DFT results

At the GGA-PBEsol level, lutetium monosilicide (space group Cmcm) shows a density of states within about 0.2 eV of the Fermi level of 0.455 states/eV per atom, a mean Fermi velocity of 5.009 10⁵ m/s, a Drude plasma energy (mean over directions) of 4.164 eV and a resistivity times mean free path, ρλ (mean over directions) of 15.61 10⁻¹⁶ Ω m².
At the PET-MAD-S 1.6+D3(BJ) (machine-learned potential) level, Ga₆N₅P (space group P31m) shows an energy of formation of -0.58 eV/atom.
According to optPBE-vdW, Lu₂ScSn₃O₆ (space group C2/m) has a density of states within about 0.4 eV of the Fermi level of 0.131 states/eV per atom and an energy of mixing from ScSnO2 and LuSnO2 in the R-3m structure of 3.554 meV/atom.
According to r²SCAN+D4, AgCuIn2S4 (space group I-4) has a volume of 22.6 Å³/atom.
According to LAK, bismuth chromite (space group R3c) has a largest spin moment on one atom of 2.794 μB. Experimentally, BiCrO3 (monoclinic distorted perovskite, C2/c) has an ordered moment of 2.55 μB (powder, for Cr, neutron diffraction).
At the r²SCAN level, TaRuNiCu (space group Pmmm) shows a lattice constant a of 3.501 Å, a lattice constant b of 3.789 Å, a lattice constant c of 3.974 Å, a density of 12.73 g/cm³ and a mean distance to the nearest neighbour of 2.579 Å.
At the r²SCAN+rVV10 level, h-boron nitride (under uniaxial strain of -0.5% in the [11-20] direction) shows a volume of 8.7 Å³/atom. In experiments on unstrained BN (P63/mmc), the volume is 9.04 Å³/atom (diffraction).
According to GGA-PBEsol, Rb2SnGeSbBi (space group Cm) has a volume of 36.6 Å³/atom.
At the MS1 level, RuPtO4 (space group Cmmm) (-1.2% biaxial strain in the (001) plane) shows a theoretical band gap of 0.00 eV.
According to r²SCAN, BaCdCu₂P₂ (space group P-3m1) has a density of states within about 0.2 eV of the Fermi level of 0.110 states/eV per atom.
According to MGGAC, Ca2CuO2Br (space group R-3m) (on the lattice of Ca2CuO2Cl) has a theoretical smallest direct gap of 3.063 eV.
At the GGA-PBEsol level, lithium scandium oxide (space group I-42d) shows a volume of 12.2 Å³/atom.
According to r²SCAN, Zr2CSn (space group R-3m) (on the lattice of Ti2CSn) has a density of states within about 0.2 eV of the Fermi level of 0.359 states/eV per atom, a mean Fermi velocity of 5.674 10⁵ m/s, a Drude plasma energy (mean over directions) of 5.168 eV, a Drude plasma energy (in the basal plane) of 5.525 eV, a Drude plasma energy (along c) of 4.369 eV and a resistivity times mean free path, ρλ (mean over directions) of 13.51 10⁻¹⁶ Ω m².
According to HSE06+D3(BJ), silicon monophosphide (space group R-3m) has a theoretical smallest direct gap of 2.748 eV. Experimentally, SiP (Cmc21) has a band gap of 1.71 eV.
At the HSE12 level, η-Ti3N2 (space group R-3m) (at 20 GPa) (remark: without LO-TO splitting) shows a top optical phonon of 650 cm-1.
According to v2-sregTM, In₄NAs₃ (space group Amm2) (-2.25% (001) biaxial strain) has a density of states within about 0.2 eV of the Fermi level of 0.131 states/eV per atom.
According to DFT-LDA, Mg₂Sn₂P₃As (space group C2) has an energy of formation of -0.27 eV/atom.
At the GGA-PBEsol level, AgGa₃As₂Se₂ (space group P-4m2) (ε_biax = +2.4% in the (110) plane, all other strains zero) shows an energy relative to the unstrained cell of 11.22 meV/atom and a mean in-plane stress, positive in tension of 3.021 GPa.
At the EAM (force field) level, B20 PtAl (space group P2₁3) ([110], [001] shear strain component = +2.25%) shows a lowest optical phonon at the zone centre (negative if imaginary) of 45.87 cm⁻¹.
At the GGA-PBEsol level, Sr3CuAg2As3 (space group R32) (-1% biaxial strain in the (10-10) plane) shows a density of states within about 0.2 eV of the Fermi level of 0.195 states/eV per atom, an energy relative to the unstrained cell of 1.690 meV/atom and a mean in-plane stress, positive in tension of -1.183 GPa.
At the DFT-LDA level, CdZn2Se3 (space group Cc) shows a volume of 23.6 Å³/atom.
At the HSE level, CuZnHgBTe4 (space group I-4) shows a volume of 26.4 Å³/atom.
At the HSE level, InGa5N5Sb (space group P3m1) shows a volume of 14.7 Å³/atom.
According to HSE, Ta₃ZrW₂ (space group P4/mmm) ([001] axis strained by +3%, remaining dimensions unchanged) has a lowest optical phonon at the zone centre (negative if imaginary) of 43.45 cm⁻¹.